Compound  Space group  System  Theory  Remark  Magnetic moment per atom [μ_B/atom]  observed
(110)-oriented FeCo$_{2}$Ni surface  P4mm, #99  5.2 Å film  HSE06  -  1.96  -
Mn$_{3}$Co$_{3}$Si$_{2}$  R3m, #160  -  r²SCAN  -  1.75  -
(11$\bar{2}$0)-oriented Fe$_{2}$PtNi surface  R$\bar{3}$m, #166  7.8 Å film  PBEsol  -  1.67  -
Rh4Co  R-3m  -  BEEF-vdW  -  0.40  -
CoCu  R$\bar{3}$m, #166  -  PBEsol  -  0.78  -
FePd2Au  P4/mmm  (110) surface, 3.9 Å film  BLYP  -  0.96  -
(100)-oriented Ca$_{2}$CuFeO$_{3}$Se surface  P4/nmm, #129  7.6 Å film  HSE06  -  0.62  -
ferrous pseudobrookite (FeTi$_{2}$O$_{5}$)  -  (001) facet, 10.0 Å film  HISS  -  0.50  -
(110)-oriented Cs$_{2}$NaCrF$_{6}$ surface  Fm$\bar{3}$m, #225  12.2 Å film  HSE06  -  0.30  -
(110)-oriented VMn$_{2}$Ga surface  Fm$\bar{3}$m, #225  6.1 Å film  r²SCAN  doubtful  1.24  -
Hf$_{3}$Sc$_{3}$Mn$_{2}$Ru$_{4}$  I4/mmm, #139  -  vdW-DF2  -  0.23  -
Fe$_{6}$SiSnGe  P$\bar{6}$, #174  -  WC  -  1.37  -
Mn$_{4}$CoAl$_{5}$  P4/mmm, #123  -  PBEsol  -  0.89  -
(001)-oriented Pt$_{5}$Ni$_{7}$ surface  C2/m, #12  5.5 Å film  PBEsol  -  0.58  -
RbAmO$_{2}$F$_{2}$  R$\bar{3}$m, #166  -  HSE06  -  0.67  -
scheelite-type USiO$_{4}$  -  -  r²SCAN  -  0.33  -
(100)-oriented Ni$_{7}$Cu$_{3}$ surface  C2/m, #12  12.3 Å film  r²SCAN  -  0.43  -
(100)-oriented ordered Mn$_{2}$Ga$_{0.5}$Al$_{2.5}$ surface  C2/m, #12  11.8 Å film  HSE06  -  1.43  -
Sc$_{3}$SiSe  -  (100)-cut slab, about 15 Å thick (on the ordered crystal's own axes), with Fe for the outermost Sc  PBEsol  -  0.10  -
Mn$_{2}$FeSn  F$\bar{4}$3m, #216  -  rMS-RPBEl  -  2.16  Mn2FeSn (alloy, P63/mmc): saturation moment per atom 1.045 μB (5 K, neutron powder diffraction)
VCl$_{3}$  C2/m, #12  -  rVV10  -  0.50  -
FeCo4Pt5  Pmmm  -  PBEsol  -  1.20  -
FePt2Ni  I-4m2  -  r²SCAN  -  1.19  -
Ti2Pd2Sn  R-3m  (10-11) surface, 11.1 Å film  r²SCAN  -  0.49  -
Mn$_{4}$Fe$_{2}$Pd$_{2}$Co$_{3}$Ni  I4mm, #107  -  PBEsol  -  2.12  -
Ru$_{4}$Ir$_{4}$Co  -  (100)-cut slab, about 8 Å thick (on the ordered crystal's own axes), with Pt for the outermost Ir  r²SCAN  -  0.17  -
Ti2CrRh  P4/mmm  (110) surface, 10.6 Å film  LDA  -  0.20  -
FeCo2B  Pnma  (010) surface, 16.3 Å film  HISS  doubtful: the cells may be in different spin or electronic states, so their differences needn't come from the stated change  1.53  -
(100)-oriented RuCo$_{2}$Ni$_{2}$ surface  C2/m, #12  3.6 Å film  PBEsol  -  0.98  -
Cr12Fe2Ru  I4/m  -  r²SCAN  -  0.34  -
(10$\bar{1}$0)-oriented ZrNbMn$_{4}$ surface  P$\bar{3}$m1, #164  8.3 Å film  r²SCAN  -  1.45  -
BaMn$_{2}$Bi$_{2}$  P2$_{1}$/m, #11  -  PBEsol  not the ground state  1.40  -